DFT results

fourfold vacancy beside Sn in HfO2 at Δμ(O) = −3 eV / our DFT code (r2SCAN, Freysoldt) / trap depth of the first electron: 2.25 eV / relaxation energy for the first trapped electron: 1.58 eV / optical trap depth of the first electron: 3.83 eV
sulvanite copper niobium selenide (space group P4̄3m) / r2SCAN / crystal density: 5.48 g cm⁻³ / energy above the lowest-energy combination of other phases: -94 meV per atom / cohesive energy (E_coh): 4.14 eV/atom
F–Si(O)(O)–Si–H dimer configuration at strain ε = +1% / r2SCAN ΔSCF with a full core hole / Si 2p CLS (right atom): 0.45 eV
RaBe₃O₄ (space group P1) / r2SCAN+rVV10 / crystal density: 5.70 g cm⁻³ / cohesive energy (E_coh): 5.95 eV/atom
RhPtGe (space group Pnma), (100) face / r2SCAN / surface energy per unit area: 1.68 J/m2
Sr₂ZnGe₂O₇ (space group P4̄2₁m) / a hybrid's calculation of manganese's light (HSE06 ΔSCF on r2SCAN+U's structure, scaled to measurement) / Mn²⁺ photoluminescence (PL) energy: 2.37 eV
Cd₃O₂Cl₂ (space group P2₁/c) / HSE06 / computed bandgap: 2.68 eV
UIrGa (space group P6̄2m) / r2SCAN / crystal density: 14.62 g cm⁻³ / energy above the lowest-energy combination of other phases: -122 meV per atom / cohesive energy (E_coh): 5.90 eV/atom / total density of states (TDOS) at E_F: 0.53 per eV per atom
CsLa3SbTe (space group Immm), (001) surface / PBE / surface energy per unit area: 0.09 J/m2
HfZr₂ (space group C2/m), (102̄) face / r2SCAN / surface energy per unit area: 1.91 J/m2
SrYPd₆ (space group P4/mmm) / r2SCAN / atomic volume: 17.9 A^3/atom
Ca(OCN)₂ (space group Fdd2) / r2SCAN / E_form: -1.23 eV/atom
glaserite-type Na₂BaMg(PO₄)₂ (space group P3̄m1) / r2SCAN / crystal density: 3.87 g cm⁻³ / energy above the lowest-energy combination of other phases: 5 meV per atom / cohesive energy (E_coh): 5.33 eV/atom
Mn₃Fe₆Ga₃Ge₂ (space group Pmm2), (001) face / RPBE / E_ad of N using RPBE: -0.16 eV / E_ad of O using RPBE: 0.05 eV / difference in energy of adsorption (N minus O) at the GGA-RPBE level: -0.20 eV
Cu2O, doped with 10^15 cm⁻³ Mg, grown at 950 °C with anion share 1 and 10^−2 bar of hydrogen, annealed at 775 °C / VASP (PBEsol) (remark: hydrogen from H2 or its compound with the anion, whichever gives it the lower chemical potential; in holes, at the solubility limit) / doping limit in cm⁻³ (log10): 20.69
Ca4RhAu15Pb4 (space group R3m) / r2SCAN / crystal density: 13.37 g cm⁻³ / energy above the lowest-energy combination of other phases: 64 meV per atom / cohesive energy (E_coh): 3.57 eV/atom / total density of states (TDOS) at E_F: 0.58 per eV per atom
BaRhIn₃ (space group Pm3̄m), (100) face / r2SCAN / surface energy per unit area: 0.65 J/m2
CsSbO₃ (space group R3̄), (0001) face, atoms: as cut / DD-RSH-CAM, with the vacuum from r2SCAN+rVV10 / DD-RSH-CAM ionization potential: 6.03 eV / depth of the DD-RSH-CAM conduction band minimum below the vacuum level: -0.03 eV
ZnTe, doped with 10^18.15 cm⁻³ P, grown at 750 °C with anion share 0.42 / HSE (33% exchange) defect energies with mass action / log₁₀(p/cm⁻³): 18.01 / log10 of the number of compensating elementary charges per cm³: 13.41 / thermodynamic supersaturation: -0.274 eV
Si with 45% Ge, doped with 10^19.87 cm⁻³ B, grown at 900 °C with 10^0 bar of hydrogen, annealed at 625 °C / HSE (25% exact exchange in Si, 33% in Ge) defect energies in mass action / log₁₀(p/cm⁻³): 19.87 / thermodynamic supersaturation: 0.505 eV
Na5CaDy3Cl16 (space group P2) / r2SCAN+rVV10 / crystal density: 2.91 g cm⁻³ / energy above the lowest-energy combination of other phases: 37 meV per atom
Cs₂BaH₄ (space group I4̄2d) / r2SCAN / atomic volume: 23.8 A^3/atom
HF with trifluoroacetic acid, 240 °C, 10000 Pa / B3LYP-D3(BJ) (remark: the pressure is the additive's, beside 1,000 Pa of HF) / saddle-point energy with the helper on the nitride surface: -0.45 eV
1200 °C-grown Si with 10^19.15/cm³ B doping and 10^19.1/cm³ As co-doping / VASP (PBEsol with hybrid band edges) (remark: in holes, at the solubility limit) / doping limit in cm⁻³ (log10): 19.92
CaSbO₂I (space group P2₁/m) / DD-r2SCANH with spin-orbit coupling / lowest direct band-to-band transition energy minus band gap in DD-r2SCANH: 0.73 eV
Si: the Si(001) surface with 2 F and 1 O added, structure 51a699 / r2SCAN / ΔE vs. initial structure: -4.98 eV
ZnTe doped to 10^16.15 cm⁻³ with arsenic and grown at 550 °C with the anion chemical potential a fraction 0.5 of the way from the anion-poor to the anion-rich limit / HSE (33% exact exchange) defect energies in mass action / log₁₀(p/cm⁻³): 16.14
V Σ5(210) with Hf / our DFT code (PBE) / grain boundary energy per unit area: 0.562 J/m2 / energy of segregation: -0.770 eV per solute / embrittling potency ΔE_emb: 0.231 eV per solute / segregation energy for the most loosely bound solute: -0.770 eV
La₃SnB (space group Pm3̄m) / r2SCAN+rVV10 / crystal density: 6.09 g cm⁻³ / energy above the lowest-energy combination of other phases: 169 meV per atom / cohesive energy (E_coh): 4.94 eV/atom / total density of states (TDOS) at E_F: 0.35 per eV per atom
Cs₂Al₂O(PO₄)₂ (space group P1̄) / GW (G₀W₀@r2SCAN) / computed bandgap: 8.57 eV
sodium hexahydroxostannate(IV) (space group R3̄) / r2SCAN+rVV10 / net magnetization: 0.00 μB per atom
GaSb–40% AlSb solid solution with 10^18.5 cm⁻³ Zn doping, grown at 520 °C (anion share 0.6) / VASP (PBEsol) / log₁₀(p/cm⁻³): 18.51 / acceptor energy level: 0.0184 eV / log10 of the number of compensating elementary charges per cm³: 13.01 / thermodynamic supersaturation: -0.582 eV